r²SCAN run on LiVRuSi (P4/nmm, #129) finished: shear modulus = 71 GPa, elastic modulus = 163 GPa
r²SCAN run on Pt6AsTe3 (R3m, #160) finished: shear modulus = 27 GPa, elastic modulus = 71 GPa
r2SCAN+U run on Mn4Al3As3TeSe3 (Pmn21) finished: shear modulus = 24 GPa, elastic modulus = 63 GPa
r²SCAN run on TiP-type molybdenum monocarbide finished: shear modulus = 140 GPa, elastic modulus = 371 GPa
LDA run on theta-CuAl2 (I4/mcm) finished: shear modulus = 46 GPa, elastic modulus = 121 GPa; vs measured: shear modulus = 41.4 GPa (4.2 K, ultrasonic pulse-echo), Young's modulus = 103 GPa
r²SCAN run on YSiAsO6 (P312, #149) finished: shear modulus = 102 GPa, elastic modulus = 261 GPa
r²SCAN run on Sc3MoN4 (Pm-3m, #221) finished: shear modulus = 173 GPa, elastic modulus = 415 GPa
r2SCAN+rVV10 run on Ta3As2 (I4/mmm, #139) finished: shear modulus = 88 GPa, elastic modulus = 211 GPa
r²SCAN run on AcGaO3 (Pm-3m, #221) finished: shear modulus = 112 GPa, elastic modulus = 280 GPa
r2SCAN+rVV10 run on YAl3(BO3)3(OH)3 (Cc, #9) finished: shear modulus = 82 GPa, elastic modulus = 213 GPa
r2SCAN+U run on NaNi2O4 (P21/m, #11) finished: shear modulus = 47 GPa, elastic modulus = 120 GPa
r²SCAN run on ordered Na0.5Li0.5C6 (Pmmm, #47) finished: shear modulus = 102 GPa, elastic modulus = 249 GPa